DFT results

1. SnO2 (space group P3221), (0001) surface, 12.5 Å film: HSE06@PBE E_vac − E_CBM 5.43 eV [expt.: SnO2 (P42/mnm): electron affinity = 4.5 eV]
2. SnPbTe2 (space group P4/mmm, No. 123), (110) slab, 12.7 Å film: LDA E_vac − E_CBM 3.87 eV
3. zinc monoselenide (ZnSe), thin film exposing the (10-10) face, about 14 Å thick: HSE06@PBE E_vac − E_CBM 3.65 eV
4. ZrO2 (space group Pca21), (010) surface, 15.3 Å film: HSE06@PBE E_vac − E_CBM 3.11 eV [expt.: ZrO2 (phase not stated): electron affinity = 2.5 eV]
5. InAl2GaAs3Sb (space group Cm), (010) surface, 8.3 Å film: r2SCAN E_vac − E_CBM 3.94 eV
6. SnTiS4 (space group Imma, No. 74), (110) slab, 12.5 Å film: LDA E_vac − E_CBM 5.81 eV
7. ordered Ga0.75Al0.25P0.25As0.75 (space group Cm, No. 8), (010) slab, 6.0 Å film: PBEsol E_vac − E_CBM 4.99 eV
8. SnPbS2 (space group Amm2, No. 38), (010) slab, 4.1 Å film: r2SCAN E_vac − E_CBM 3.56 eV
9. ordered Si0.5Ge0.5 (space group P3m1, No. 156), (11-20) slab, 5.9 Å film, hydrogen-capped: PBEsol E_vac − E_CBM 3.27 eV
10. SnSi2Ge3 (space group P3m1, No. 156), (11-20) slab, 6.1 Å film, hydrogen-capped: PBEsol E_vac − E_CBM 3.28 eV
11. ordered AlP0.5As0.5 (space group P3m1, No. 156), (11-20) slab, 7.8 Å film: r2SCAN E_vac − E_CBM 3.85 eV
12. AgY2KO4 (space group C2/m, No. 12), (010) slab, 6.8 Å film: PBEsol E_vac − E_CBM 1.47 eV
13. ordered Ga0.8Al0.2Sb (space group Imm2, No. 44), (100) slab, 4.3 Å film: r2SCAN E_vac − E_CBM 3.82 eV
14. In2SeS (space group Pmn21), (100) surface, 4.0 Å film: PBEsol+D3 E_vac − E_CBM 4.08 eV
15. Mg3Pb2SnSe6 (space group C2/m, No. 12), (010) slab, 12.4 Å film: r2SCAN E_vac − E_CBM 3.26 eV
16. galena (lead monosulfide) (space group Fm-3m, No. 225), (001) slab, 18.0 Å film: PBEsol E_vac − E_CBM 3.53 eV [expt.: PbS (Fm-3m): electron affinity = 4.6 eV (300 K)]
17. 2H-molybdenum(IV) telluride, atomically thin sheet, 2 layers: rev-vdW-DF2 E_vac − E_CBM 4.08 eV [expt.: MoTe2 (P63/mmc): electron affinity = 4.14 eV (film, 5.6 nm, UPS valence edge combined with the Tauc gap)]
18. WZ aluminium arsenide, (10-10) slab, 14.0 Å film: r2SCAN E_vac − E_CBM 3.76 eV [expt.: AlAs (F-43m): electron affinity = 3.5 eV (approximate value)]
19. Sn3SSe5, neutral Se vacancy (site 2 of 5) in a sheet, 27-atom cell: PBE (remark: doubtful) E_vac − E_CBM 4.74 eV
20. cubic SrF2 (space group Fm-3m), (110) surface, 10.2 Å film: PBEsol E_vac − E_CBM 0.93 eV
21. Si3N4, (0001) film, about 7 Å thick, with P for the outermost N: PBE E_vac − E_CBM 4.32 eV
22. Mg5Se2Te3 (space group C2/m), (100) surface, 4.6 Å film: r2SCAN E_vac − E_CBM 3.56 eV
23. Al6P3As2Sb (space group C2), (100) surface, 12.0 Å film: PBEsol E_vac − E_CBM 4.50 eV
24. YbNaS2 (space group R-3m, No. 166), (11-20) slab, 7.8 Å film: HSEsol (remark: 4f levels left out) E_vac − E_CBM 2.28 eV
25. ZnWO4 (space group P2/c), (010) surface, 11.4 Å film: MS2 E_vac − E_CBM 4.14 eV
26. ordered Al0.5Ga0.5N (space group P3m1, No. 156), (11-20) slab, 4.8 Å film: HSE06@PBE E_vac − E_CBM 3.59 eV
27. ordered Sn0.5Ge0.5O2 (space group Pmn21, No. 31), (010) slab, 9.3 Å film: PBE E_vac − E_CBM 6.59 eV
28. Sb3GaSe3STe2, atomically thin sheet: HSE06 (remark: doubtful) E_vac − E_CBM 4.43 eV
29. rock-salt rubidium hydride (space group Fm-3m, No. 225), (110) slab, 10.5 Å film: PBE+D3(BJ) E_vac − E_CBM 0.95 eV
30. diaspore (HAlO2), (110) slab, 4.1 Å film: PBEsol E_vac − E_CBM 2.71 eV
31. rock-salt BaTe (space group Fm-3m), (110) surface, 19.7 Å film: RPBE+D3 E_vac − E_CBM 2.51 eV [expt.: BaTe (cubic, Fm-3m): electron affinity = 1.43 eV (298 K)]
32. alpha-quartz SiO2 (space group P3221), (0001) surface, 7.3 Å film: WC E_vac − E_CBM 4.87 eV [expt.: SiO2 (amorphous): electron affinity = 0.9 eV (298 K)]